Relaxed structures from a DFT study of interstitial Au in GeAsSe (Pnna)

They can include metastable forms and reference structures, such as a clean host or a free molecule. Learned potentials proposed many of the starting structures, and made any amorphous part.

A periodic cell (As16AuGe16Se16, net moment 1 μB), relaxed in r2SCAN+rVV10 with forces of up to 0.18 eV/Å left:
49
Lattice="10.1717 0 0 0 10.1885 0 0 0 11.9088" pbc="T T T"
Se 2.055 1.545 1.329
Se 7.195 1.512 1.271
Se 5.415 8.54 1.253
Se 0.363 8.571 1.279
As 9.735 4.244 1.363
As 2.979 5.897 1.417
As 7.977 5.93 1.423
As 4.657 4.102 1.459
Ge 9.031 7.634 2.846
Ge 6.311 10.123 2.771
Ge 8.769 2.417 2.856
Ge 3.527 2.489 2.938
Ge 4.005 7.574 2.9
Ge 1.191 10.138 2.86
Ge 1.26 5.038 2.954
Ge 6.298 5.045 3.011
As 4.633 0.829 4.379
As 2.914 9.223 4.377
As 7.94 9.196 4.392
As 9.686 0.728 4.522
Se 7.156 3.368 4.518
Se 0.419 6.71 4.505
Se 2.14 3.534 4.569
Se 5.388 6.576 4.568
Au 8.861 5.036 5.113
Se 4.681 3.523 7.299
Se 2.773 6.644 7.277
Se 9.736 3.477 7.415
Se 8.004 6.678 7.382
As 0.371 9.342 7.443
As 2.107 0.908 7.515
As 7.185 0.92 7.527
As 5.462 9.318 7.483
Ge 3.728 5.105 8.774
Ge 8.856 5.083 8.929
Ge 1.047 2.518 9.038
Ge 6.069 2.565 8.985
Ge 1.384 7.649 8.97
Ge 6.519 7.681 8.972
Ge 8.875 0.009 9.08
Ge 3.778 10.181 9.089
As 2.124 4.217 10.44
As 7.09 4.263 10.45
As 5.378 6.021 10.364
As 0.376 5.936 10.496
Se 4.652 1.575 10.617
Se 9.755 1.555 10.642
Se 2.915 8.576 10.576
Se 7.953 8.637 10.606

A periodic cell (As16AuGe16Se16, charge -2, net moment 1 μB), relaxed in r2SCAN+rVV10 with forces of up to 0.16 eV/Å left:
49
Lattice="10.1717 0 0 0 10.1885 0 0 0 11.9088" pbc="T T T"
As 9.681 4.312 1.209
Se 7.144 1.54 1.315
As 4.586 4.183 1.317
As 2.943 6.003 1.339
Se 0.282 8.634 1.331
Se 5.382 8.647 1.287
Se 1.925 1.532 1.384
As 7.927 6.006 1.374
Ge 8.856 2.418 2.849
Ge 1.227 5.062 2.819
Ge 3.559 2.476 2.881
Ge 6.26 5.016 2.898
Ge 3.979 7.608 2.881
Ge 8.968 7.64 2.87
Ge 6.278 10.181 2.869
Ge 1.118 10.148 2.989
As 2.903 9.198 4.418
As 4.578 0.811 4.513
Se 7.106 3.38 4.468
Se 2.12 3.596 4.468
Se 5.357 6.521 4.493
Se 0.389 6.672 4.464
As 7.887 9.157 4.456
As 9.619 0.683 4.707
Au 8.814 5.021 5.089
As 0.447 9.382 7.268
Se 4.719 3.588 7.357
Se 2.813 6.629 7.365
As 5.521 9.329 7.371
As 2.165 0.946 7.451
As 7.201 0.949 7.455
Se 9.803 3.543 7.457
Se 8.055 6.617 7.465
Ge 3.762 5.121 8.894
Ge 8.931 10.178 8.939
Ge 1.105 2.498 9.025
Ge 6.104 2.536 8.981
Ge 1.291 7.658 9.016
Ge 6.496 7.673 8.997
Ge 3.807 10.122 9.003
Ge 8.909 5.064 9.063
As 2.176 4.123 10.504
As 7.121 4.175 10.507
As 5.443 5.967 10.495
Se 8.059 8.642 10.539
Se 4.684 1.496 10.568
Se 9.808 1.484 10.579
Se 2.983 8.558 10.559
As 0.433 5.846 10.686

A periodic cell (As16AuGe16Se16, charge +3), relaxed in r2SCAN+rVV10 with forces of up to 0.12 eV/Å left:
49
Lattice="10.1717 0 0 0 10.1885 0 0 0 11.9088" pbc="T T T"
Se 2.17 1.811 1.21
Se 0.358 8.635 1.213
Se 5.508 8.737 1.232
Se 7.335 1.715 1.302
As 4.766 4.267 1.529
As 3.008 5.98 1.494
As 8.054 6.021 1.587
As 9.853 4.347 1.69
Ge 1.145 0.206 2.554
Ge 6.391 0.136 2.764
Ge 4.159 7.646 2.842
Ge 3.586 2.674 2.949
Ge 9.094 7.788 2.912
Ge 8.682 2.67 3.03
Ge 1.392 5.248 3.221
Ge 6.368 5.163 3.181
As 2.988 9.484 3.924
As 9.81 0.949 4.37
As 4.702 1.009 4.38
As 8.015 9.411 4.388
Se 5.441 6.79 4.635
Se 2.242 3.617 4.682
Se 7.215 3.551 4.677
Se 0.325 6.85 4.706
Au 1.462 8.978 5.761
Se 9.701 3.434 7.139
Se 4.696 3.448 7.19
Se 2.832 6.63 7.322
Se 8.084 6.688 7.355
As 5.472 9.182 7.447
As 7.165 0.824 7.473
As 1.982 0.461 7.687
As 0.191 9.014 7.924
Ge 3.827 5.004 8.71
Ge 0.952 2.484 8.757
Ge 8.878 4.957 8.765
Ge 6.043 2.491 8.891
Ge 6.57 7.571 8.961
Ge 1.522 7.381 9.162
Ge 3.889 9.94 9.153
Ge 8.629 0.067 9.259
As 2.163 4.009 10.251
As 5.453 5.883 10.337
As 7.166 4.133 10.351
Se 4.571 1.532 10.517
As 0.385 5.688 10.451
Se 9.851 1.579 10.571
Se 2.955 8.453 10.728
Se 7.85 8.613 10.71

A periodic cell (As16AuGe16Se16, charge +2, net moment 1 μB), relaxed in r2SCAN+rVV10 with forces of up to 0.18 eV/Å left:
49
Lattice="10.1717 0 0 0 10.1885 0 0 0 11.9088" pbc="T T T"
Se 2.191 1.666 1.185
Se 7.274 1.628 1.321
Se 0.425 8.464 1.273
Se 5.589 8.577 1.252
As 3.004 5.898 1.508
As 8.031 5.9 1.525
As 4.754 4.174 1.56
As 9.826 4.205 1.574
Ge 1.189 0.075 2.573
Ge 6.406 0.005 2.782
Ge 3.591 2.528 2.938
Ge 4.177 7.548 2.855
Ge 9.073 7.629 2.908
Ge 8.692 2.565 2.999
Ge 1.337 5.076 3.157
Ge 6.385 5.071 3.185
As 2.985 9.338 3.972
As 9.826 0.848 4.351
As 4.696 0.865 4.383
As 8.049 9.293 4.391
Se 2.205 3.465 4.636
Se 7.296 3.501 4.69
Se 0.197 6.55 4.676
Se 5.458 6.688 4.655
Au 1.398 8.671 5.689
Se 4.643 3.471 7.295
Se 9.806 3.501 7.314
Se 8.011 6.709 7.337
Se 2.807 6.67 7.394
As 7.183 0.884 7.509
As 5.446 9.289 7.546
As 2.101 0.8 7.694
As 0.371 9.261 7.879
Ge 3.788 5.05 8.816
Ge 8.881 5.081 8.807
Ge 0.99 2.554 9.025
Ge 6.089 2.555 8.954
Ge 6.542 7.62 8.976
Ge 8.697 0.071 9.244
Ge 1.522 7.565 9.199
Ge 3.841 10.122 9.23
As 2.117 4.2 10.446
As 7.182 4.224 10.393
As 5.446 5.949 10.397
As 0.342 5.887 10.497
Se 4.695 1.608 10.645
Se 9.742 1.603 10.695
Se 7.906 8.601 10.68
Se 2.991 8.552 10.775

A periodic cell (As16AuGe16Se16, charge +1), relaxed in r2SCAN+rVV10 with forces of up to 0.20 eV/Å left:
49
Lattice="10.1717 0 0 0 10.1885 0 0 0 11.9088" pbc="T T T"
Se 2.21 1.531 1.311
Se 5.508 8.55 1.326
Se 0.386 8.577 1.272
Se 7.255 1.572 1.368
As 3.043 5.883 1.514
As 4.78 4.147 1.584
As 9.793 4.166 1.561
As 8.048 5.893 1.555
Ge 1.287 10.141 2.802
Ge 6.372 10.146 2.84
Ge 9.123 7.626 2.911
Ge 3.648 2.467 2.958
Ge 8.707 2.504 3.01
Ge 4.072 7.589 2.962
Ge 1.327 5.062 3.084
Ge 6.399 5.056 3.207
As 4.688 0.818 4.441
As 9.806 0.832 4.432
As 2.944 9.24 4.4
As 8.056 9.258 4.409
Se 0.457 6.719 4.548
Se 2.192 3.449 4.588
Se 7.343 3.494 4.697
Se 5.45 6.649 4.668
Au 1.251 5.122 6.795
Se 4.735 3.56 7.332
Se 7.954 6.669 7.338
Se 9.699 3.437 7.402
Se 2.979 6.776 7.393
As 2.135 0.915 7.582
As 7.221 0.907 7.588
As 0.394 9.331 7.561
As 5.473 9.336 7.562
Ge 3.84 5.084 8.892
Ge 8.831 5.138 8.898
Ge 6.117 2.585 9.018
Ge 6.57 7.672 9.008
Ge 1.052 2.524 9.098
Ge 1.466 7.723 9.075
Ge 3.813 0.044 9.178
Ge 8.891 0.015 9.177
As 0.373 6.008 10.449
As 2.115 4.264 10.477
As 7.172 4.255 10.49
As 5.467 6.021 10.463
Se 9.741 1.615 10.702
Se 4.673 1.661 10.668
Se 7.999 8.612 10.662
Se 2.925 8.65 10.69

A periodic cell (As16AuGe16Se16, charge +1), relaxed in r2SCAN+rVV10 with forces of up to 0.25 eV/Å left:
49
Lattice="10.1717 0 0 0 10.1885 0 0 0 11.9088" pbc="T T T"
Se 5.441 8.629 1.236
Se 2.183 1.605 1.342
Se 7.268 1.581 1.281
Se 0.432 8.592 1.278
As 4.712 4.194 1.542
As 9.871 4.173 1.535
As 2.969 5.921 1.531
As 8.134 5.908 1.458
Ge 1.289 10.18 2.806
Ge 6.356 10.182 2.769
Ge 8.73 2.502 2.915
Ge 9.162 7.623 2.9
Ge 4.027 7.666 2.885
Ge 3.618 2.54 2.996
Ge 6.43 5.099 3.046
Ge 1.307 5.087 3.17
As 8.033 9.273 4.343
As 4.712 0.863 4.414
As 9.772 0.854 4.396
As 2.961 9.29 4.394
Se 5.597 6.792 4.499
Se 7.313 3.507 4.561
Se 0.353 6.686 4.621
Se 2.241 3.53 4.671
Au 6.211 5.215 6.715
Se 9.795 3.559 7.301
Se 2.842 6.688 7.3
Se 4.572 3.456 7.37
Se 8.023 6.795 7.359
As 0.364 9.354 7.521
As 5.462 9.351 7.527
As 2.11 0.929 7.551
As 7.201 0.937 7.553
Ge 8.89 5.1 8.841
Ge 3.717 5.16 8.87
Ge 1.015 2.604 8.996
Ge 1.456 7.691 8.966
Ge 6.532 7.749 9.045
Ge 3.784 0.035 9.137
Ge 8.885 0.067 9.143
Ge 6.108 2.554 9.051
As 7.172 4.285 10.425
As 5.435 6.031 10.415
As 0.336 6.051 10.42
As 2.05 4.295 10.464
Se 9.752 1.669 10.645
Se 2.898 8.621 10.617
Se 4.642 1.633 10.663
Se 7.998 8.674 10.653

A periodic cell (As16AuGe16Se16, net moment 1 μB), relaxed in r2SCAN+rVV10 with forces of up to 0.14 eV/Å left:
49
Lattice="10.1717 0 0 0 10.1885 0 0 0 11.9088" pbc="T T T"
Se 7.115 1.6 1.205
Se 0.43 8.55 1.213
Se 2.197 1.564 1.294
Se 5.371 8.562 1.265
As 9.803 4.225 1.417
As 8.029 5.922 1.408
As 2.975 5.93 1.544
As 4.694 4.187 1.552
Ge 1.362 10.094 2.734
Ge 6.293 10.17 2.718
Ge 8.637 2.543 2.78
Ge 9.119 7.595 2.822
Ge 3.598 2.518 2.981
Ge 4.046 7.596 2.99
Ge 1.252 5.064 3.092
Ge 6.398 5.088 3.088
As 9.673 0.781 4.133
As 7.967 9.216 4.253
As 4.702 0.858 4.416
As 2.945 9.279 4.421
Se 2.163 3.492 4.603
Se 7.342 3.499 4.557
Se 0.303 6.666 4.555
Se 5.523 6.67 4.619
Au 9.382 1.631 6.409
Se 4.713 3.568 7.271
Se 10.165 3.858 7.318
Se 2.845 6.738 7.336
Se 8.052 6.751 7.387
As 5.453 9.252 7.516
As 0.338 9.427 7.492
As 2.137 0.91 7.556
As 7.204 0.888 7.603
Ge 3.799 5.15 8.789
Ge 6.09 2.6 8.948
Ge 8.925 5.154 8.898
Ge 1.152 2.597 9.046
Ge 1.416 7.703 9.036
Ge 6.584 7.685 9.018
Ge 3.816 10.184 9.132
Ge 8.879 0.013 9.192
As 7.181 4.247 10.396
As 5.463 6.005 10.389
As 2.216 4.269 10.484
As 0.429 5.963 10.51
Se 4.687 1.635 10.607
Se 9.714 1.741 10.581
Se 2.946 8.616 10.659
Se 7.949 8.637 10.722

A periodic cell (As16AuGe16Se16, net moment 1 μB), relaxed in r2SCAN+rVV10 with forces of up to 0.13 eV/Å left:
49
Lattice="10.1717 0 0 0 10.1885 0 0 0 11.9088" pbc="T T T"
Se 0.401 8.618 1.242
Se 5.494 8.612 1.241
Se 2.18 1.547 1.258
Se 7.234 1.608 1.281
As 9.773 4.237 1.363
As 3.04 5.921 1.41
As 8.032 5.965 1.424
As 4.757 4.165 1.495
Ge 9.096 7.663 2.842
Ge 1.27 10.177 2.794
Ge 6.38 10.186 2.768
Ge 3.624 2.499 2.888
Ge 8.761 2.532 2.894
Ge 1.282 5.096 2.94
Ge 4.073 7.62 2.873
Ge 6.415 5.075 3.077
As 2.952 9.248 4.347
As 4.678 0.846 4.363
As 9.758 0.826 4.42
As 8.021 9.259 4.371
Se 2.15 3.51 4.484
Se 0.401 6.689 4.465
Se 7.364 3.538 4.582
Se 5.46 6.653 4.557
Au 1.287 5.151 6.767
Se 4.764 3.603 7.311
Se 8.007 6.647 7.305
Se 9.743 3.483 7.351
Se 3.004 6.811 7.363
As 0.471 9.445 7.367
As 2.216 0.982 7.474
As 7.251 0.964 7.484
As 5.528 9.363 7.52
Ge 3.859 5.13 8.873
Ge 8.898 5.147 8.913
Ge 6.625 7.684 8.948
Ge 8.953 0.028 9.015
Ge 1.115 2.545 9.015
Ge 6.151 2.596 8.973
Ge 1.396 7.763 9.028
Ge 3.829 0.055 9.112
As 5.509 6.06 10.425
As 2.172 4.242 10.454
As 7.19 4.27 10.458
As 0.422 5.942 10.506
Se 4.728 1.642 10.62
Se 9.764 1.618 10.576
Se 8.099 8.626 10.556
Se 2.957 8.668 10.624

A periodic cell (As16AuGe16Se16, charge -1), relaxed in r2SCAN+rVV10 with forces of up to 0.14 eV/Å left:
49
Lattice="10.1717 0 0 0 10.1885 0 0 0 11.9088" pbc="T T T"
As 4.676 4.3 1.243
Se 0.374 8.635 1.275
Se 2.289 1.511 1.404
Se 7.08 1.494 1.433
As 9.709 4.09 1.433
As 8.076 5.931 1.417
As 2.892 5.962 1.429
Se 5.411 8.582 1.403
Ge 6.314 5.078 2.924
Ge 9.116 7.615 2.869
Ge 1.291 10.152 2.853
Ge 3.88 2.489 3.017
Ge 8.598 2.489 2.961
Ge 1.224 4.99 2.954
Ge 3.953 7.555 2.971
Ge 6.238 10.109 3.024
As 9.722 0.843 4.41
As 8.048 9.192 4.415
Se 1.92 3.273 4.46
Se 0.315 6.539 4.503
As 2.833 9.11 4.493
Se 7.21 3.573 4.555
Se 5.391 6.527 4.558
As 4.568 0.649 4.728
Au 2.137 4.881 6.31
Se 7.919 6.665 7.326
As 5.61 9.42 7.322
Se 9.858 3.578 7.384
As 2.172 0.982 7.532
As 7.321 0.997 7.508
Se 4.761 3.62 7.509
As 0.468 9.35 7.475
Se 3.155 6.712 7.55
Ge 8.852 5.168 8.85
Ge 3.932 0.031 8.987
Ge 1.507 7.739 9.006
Ge 6.422 7.663 9.038
Ge 6.229 2.547 9.054
Ge 1.079 2.574 9.066
Ge 8.938 10.186 9.092
Ge 3.939 5.074 9.212
As 0.353 6.098 10.408
As 7.356 4.136 10.524
Se 4.787 1.519 10.627
As 2.027 4.29 10.562
Se 8.101 8.591 10.585
Se 3.004 8.689 10.572
Se 9.828 1.55 10.656
As 5.611 5.841 10.825

A periodic cell (As16AuGe16Se16, charge -1), relaxed in r2SCAN+rVV10 with forces of up to 0.12 eV/Å left:
49
Lattice="10.1717 0 0 0 10.1885 0 0 0 11.9088" pbc="T T T"
Au 3.418 9.861 0.623
Se 7.078 1.527 1.265
As 9.677 4.297 1.264
Se 5.446 8.516 1.449
Se 2.005 1.5 1.506
As 7.935 5.989 1.463
Se 0.393 8.574 1.474
As 4.658 4.101 1.586
As 2.994 5.914 1.57
Ge 8.855 2.37 2.783
Ge 6.353 0.02 2.904
Ge 1.137 5.051 2.975
Ge 9.02 7.581 2.988
Ge 3.541 2.51 3.088
Ge 6.407 4.953 3.118
Ge 4.038 7.501 3.142
Ge 1.183 10.07 3.151
As 4.657 0.845 4.506
Se 7.427 3.39 4.526
As 7.927 9.177 4.498
Se 1.986 3.493 4.58
Se 0.235 6.518 4.603
As 2.979 9.183 4.59
As 9.656 0.727 4.73
Se 5.498 6.478 4.698
As 0.451 9.445 7.186
Se 4.721 3.611 7.255
Se 2.678 6.623 7.308
Se 8.141 6.598 7.341
As 2.203 0.984 7.376
As 7.292 1.011 7.42
Se 9.838 3.541 7.399
As 5.63 9.342 7.358
Ge 3.749 5.146 8.78
Ge 8.986 0.018 8.909
Ge 6.15 2.621 8.88
Ge 6.65 7.665 8.859
Ge 3.885 10.181 8.882
Ge 1.138 2.526 8.973
Ge 8.988 5.086 8.986
Ge 1.236 7.704 8.992
As 5.469 6.064 10.312
As 7.142 4.259 10.417
Se 3.223 8.447 10.364
Se 4.735 1.542 10.467
As 2.233 4.142 10.464
Se 8.067 8.663 10.482
Se 9.9 1.459 10.558
As 0.485 5.859 10.637

A periodic cell (As16AuGe16Se16, charge -2, net moment 1 μB), relaxed in r2SCAN+rVV10 with forces of up to 0.15 eV/Å left:
49
Lattice="10.1717 0 0 0 10.1885 0 0 0 11.9088" pbc="T T T"
As 9.645 4.223 1.283
As 4.641 4.305 1.263
Se 0.338 8.687 1.314
Se 2.19 1.527 1.435
Se 7.033 1.521 1.436
As 2.905 6.021 1.408
As 7.99 6.04 1.385
Se 5.37 8.636 1.409
Ge 1.168 5.049 2.842
Ge 8.668 2.496 2.907
Ge 6.312 5.084 2.916
Ge 9.064 7.653 2.876
Ge 1.234 10.173 2.943
Ge 3.843 2.483 2.987
Ge 3.943 7.585 2.98
Ge 6.217 10.149 3.045
Se 1.902 3.364 4.396
As 8.005 9.196 4.449
As 9.666 0.829 4.528
Se 7.239 3.587 4.516
Se 0.269 6.53 4.467
Se 5.397 6.544 4.547
As 2.825 9.118 4.521
As 4.543 0.669 4.767
Au 2.427 5.026 6.074
As 0.496 9.4 7.348
As 5.625 9.393 7.309
Se 9.848 3.6 7.406
Se 8.004 6.639 7.437
As 2.194 0.998 7.469
As 7.312 0.986 7.489
Se 4.839 3.658 7.484
Se 3.175 6.753 7.59
Ge 3.911 0.003 8.95
Ge 6.234 2.525 9.047
Ge 1.111 2.563 9.008
Ge 8.913 5.115 8.981
Ge 1.382 7.702 9.03
Ge 8.982 10.182 9.018
Ge 6.478 7.677 9.079
Ge 3.961 5.078 9.181
Se 2.994 8.668 10.537
Se 4.765 1.502 10.594
Se 9.868 1.535 10.603
As 7.328 4.087 10.566
As 2.135 4.168 10.552
As 0.432 5.929 10.59
Se 8.161 8.63 10.592
As 5.629 5.852 10.797

A periodic cell (As16AuGe16Se16, charge -2, net moment 1 μB), relaxed in r2SCAN+rVV10 with forces of up to 0.14 eV/Å left:
49
Lattice="10.1717 0 0 0 10.1885 0 0 0 11.9088" pbc="T T T"
Se 0.376 8.697 1.309
Se 2.077 1.649 1.375
Se 7.215 1.63 1.407
As 4.675 4.328 1.437
Se 5.432 8.686 1.372
As 9.802 4.225 1.532
As 2.919 6.043 1.471
As 8.063 5.972 1.489
Ge 1.259 0.049 2.888
Ge 6.307 0.055 2.929
Ge 3.663 2.582 2.943
Ge 9.124 7.679 2.912
Ge 8.662 2.599 3.034
Ge 3.988 7.69 2.983
Ge 1.3 5.138 3.112
Ge 6.332 5.151 3.072
As 8.028 9.288 4.425
As 9.733 0.908 4.466
As 2.909 9.308 4.486
As 4.628 0.889 4.559
Se 2.25 3.61 4.624
Se 7.224 3.605 4.649
Se 0.357 6.724 4.591
Se 5.422 6.703 4.616
As 5.578 9.42 7.099
As 7.383 0.951 7.242
Se 4.834 3.555 7.236
Se 7.965 6.63 7.259
As 2.107 0.899 7.451
Se 10.022 3.733 7.547
Se 2.714 6.378 7.487
As 0.46 9.24 7.482
Ge 6.343 7.631 8.725
Ge 6.339 2.549 8.774
Ge 3.956 10.166 8.828
Ge 3.831 4.858 8.964
Ge 8.92 5.313 8.979
Ge 8.857 10.162 8.961
Ge 1.134 2.447 9.097
Ge 1.459 7.667 9.076
Se 5.21 1.238 10.386
As 7.245 4.189 10.385
As 5.512 5.925 10.403
Se 7.57 8.838 10.401
As 2.848 3.306 10.536
Se 3.107 8.653 10.469
Se 9.756 1.449 10.595
As 9.968 6.788 10.613
Au 1.297 4.988 11.266

A periodic cell (As16AuGe16Se16, charge +1), relaxed in r2SCAN+rVV10:
49
Lattice="10.1717 0 0 0 10.1885 0 0 0 11.9088" pbc="T T T"
Au 1.231 6.938 0.373
Se 7.21 1.62 1.347
Se 5.453 8.575 1.306
Se 10.158 8.903 1.303
Se 2.141 1.602 1.382
As 4.702 4.143 1.578
As 9.833 4.185 1.623
As 8.069 5.899 1.552
As 2.965 5.873 1.809
Ge 6.32 -0.001 2.819
Ge 1.235 0.021 2.879
Ge 8.666 2.526 3.012
Ge 4.102 7.642 3.023
Ge 9.015 7.63 3.027
Ge 3.561 2.526 3.052
Ge 6.38 5.058 3.158
Ge 1.23 5.03 3.327
As 4.646 0.827 4.443
As 2.901 9.24 4.429
As 9.722 0.867 4.481
As 7.939 9.296 4.473
Se 0.389 6.796 4.637
Se 7.288 3.512 4.679
Se 5.533 6.678 4.655
Se 2.196 3.459 4.779
Se 2.975 6.574 7.081
Se 4.874 3.416 7.191
Se 9.769 3.444 7.236
Se 8.049 6.661 7.301
As 2.143 0.791 7.412
As 0.382 9.224 7.449
As 5.555 9.29 7.45
As 7.302 0.854 7.524
Ge 3.875 5.001 8.6
Ge 1.587 7.536 8.736
Ge 1.065 2.447 8.844
Ge 8.836 4.988 8.753
Ge 6.576 7.608 8.922
Ge 6.167 2.486 8.966
Ge 3.837 10.148 9.009
Ge 8.932 10.1 9.126
As 0.546 5.827 10.139
As 2.246 4.087 10.219
As 5.424 5.924 10.284
As 7.187 4.21 10.409
Se 2.991 8.455 10.436
Se 9.866 1.537 10.568
Se 4.649 1.557 10.556
Se 7.932 8.575 10.619

A periodic cell (As16AuGe16Se16, charge +1), relaxed in r2SCAN+rVV10 with forces of up to 0.15 eV/Å left:
49
Lattice="10.1717 0 0 0 10.1885 0 0 0 11.9088" pbc="T T T"
Se 7.268 1.543 1.28
Se 5.431 8.546 1.257
Se 0.307 8.591 1.374
Se 1.863 1.731 1.501
As 4.649 4.2 1.487
As 2.895 5.924 1.492
As 8 5.912 1.514
As 9.73 4.192 1.564
Ge 6.326 10.143 2.743
Ge 3.987 7.611 2.914
Ge 8.61 2.52 2.989
Ge 3.613 2.571 2.997
Ge 9.052 7.568 2.988
Ge 1.123 10.142 2.969
Ge 1.238 5.083 3.139
Ge 6.3 5.073 3.107
As 4.662 0.839 4.36
As 7.904 9.219 4.394
As 2.918 9.261 4.404
As 9.604 0.839 4.505
Se 2.179 3.509 4.636
Se 7.174 3.49 4.619
Se 0.338 6.657 4.643
Se 5.398 6.668 4.59
Se 2.914 6.678 7.146
Se 8.037 6.703 7.139
Se 4.732 3.519 7.163
Se 9.84 3.54 7.184
As 5.629 9.369 7.283
As 2.165 0.965 7.386
As 7.341 0.978 7.376
As 0.428 9.377 7.404
Ge 3.834 5.104 8.659
Ge 8.931 5.138 8.657
Ge 3.946 0.068 8.828
Ge 6.209 2.619 8.809
Ge 1.469 7.638 8.76
Ge 6.622 7.676 8.784
Ge 1.071 2.602 8.871
Ge 8.924 0.046 9.019
As 5.517 6.003 10.222
As 2.162 4.282 10.3
As 7.255 4.29 10.27
As 0.418 6.016 10.267
Se 3.203 8.467 10.278
Se 4.79 1.592 10.431
Se 9.799 1.649 10.513
Se 7.989 8.64 10.483
Au 2.531 0.002 11.846

A periodic cell (As16AuGe16Se16, net moment 1 μB), relaxed in r2SCAN+rVV10 with forces of up to 0.11 eV/Å left:
49
Lattice="10.1717 0 0 0 10.1885 0 0 0 11.9088" pbc="T T T"
Se 7.212 1.528 1.328
As 4.613 4.298 1.339
Se 5.418 8.602 1.293
As 2.855 6.001 1.438
Se 0.299 8.614 1.385
Se 1.841 1.706 1.471
As 8.031 5.931 1.48
As 9.723 4.174 1.558
Ge 3.723 2.52 2.898
Ge 3.954 7.637 2.907
Ge 6.298 10.146 2.852
Ge 8.587 2.522 2.995
Ge 6.263 5.085 2.996
Ge 9.063 7.564 2.996
Ge 1.136 10.157 2.986
Ge 1.265 5.066 3.097
As 2.896 9.241 4.446
As 7.927 9.199 4.433
As 4.641 0.798 4.504
As 9.602 0.851 4.511
Se 2.265 3.502 4.549
Se 5.381 6.643 4.536
Se 7.121 3.531 4.572
Se 0.335 6.604 4.631
Se 4.758 3.553 7.214
Se 9.853 3.583 7.197
Se 2.966 6.63 7.184
Se 7.969 6.69 7.202
As 5.655 9.397 7.175
As 2.153 0.983 7.359
As 7.353 0.996 7.36
As 0.44 9.364 7.388
Ge 3.972 0.071 8.74
Ge 8.908 5.146 8.697
Ge 1.492 7.627 8.748
Ge 6.234 2.606 8.83
Ge 3.872 5.098 8.768
Ge 1.062 2.601 8.869
Ge 6.537 7.7 8.858
Ge 8.924 0.029 8.997
Se 3.232 8.484 10.233
As 7.289 4.234 10.333
As 2.118 4.283 10.326
As 0.405 6.049 10.284
Se 4.787 1.553 10.406
As 5.549 5.941 10.372
Se 9.798 1.627 10.504
Se 8.046 8.637 10.498
Au 2.504 10.181 11.798

A periodic cell (As16AuGe16Se16, charge +2, net moment 1 μB), relaxed in r2SCAN+rVV10 with forces of up to 0.11 eV/Å left:
49
Lattice="10.1717 0 0 0 10.1885 0 0 0 11.9088" pbc="T T T"
Au 1.41 3.217 0.369
Se 7.334 1.55 1.305
Se 2.573 1.251 1.368
Se 0.471 8.508 1.405
Se 5.54 8.522 1.358
As 4.711 4.209 1.597
As 2.951 5.932 1.62
As 8.099 5.943 1.581
As 9.843 4.249 1.873
Ge 6.429 10.155 2.819
Ge 1.32 10.1 2.925
Ge 8.652 2.474 3.048
Ge 4.089 7.613 3.023
Ge 3.737 2.519 3.084
Ge 9.185 7.6 3.053
Ge 6.386 5.076 3.181
Ge 1.398 5.138 3.371
As 8.061 9.274 4.441
As 4.808 0.839 4.496
As 9.802 0.86 4.471
As 3.025 9.272 4.498
Se 2.203 3.366 4.69
Se 7.2 3.431 4.67
Se 5.47 6.625 4.698
Se 0.385 6.702 4.802
Se 9.727 3.601 7.118
Se 7.854 6.767 7.244
Se 4.72 3.546 7.314
Se 2.957 6.715 7.277
As 0.415 9.385 7.439
As 2.169 0.943 7.461
As 7.201 0.916 7.487
As 5.456 9.347 7.549
Ge 8.827 5.163 8.649
Ge 0.95 2.626 8.755
Ge 3.91 5.181 8.785
Ge 1.499 7.739 8.876
Ge 8.885 0.023 9.047
Ge 6.157 2.579 8.966
Ge 6.548 7.696 9.003
Ge 3.784 0.067 9.126
As 1.956 4.375 10.151
As 0.277 6.123 10.233
As 7.263 4.273 10.358
Se 9.754 1.71 10.48
As 5.503 5.998 10.453
Se 4.644 1.7 10.605
Se 2.855 8.664 10.598
Se 8.024 8.666 10.612
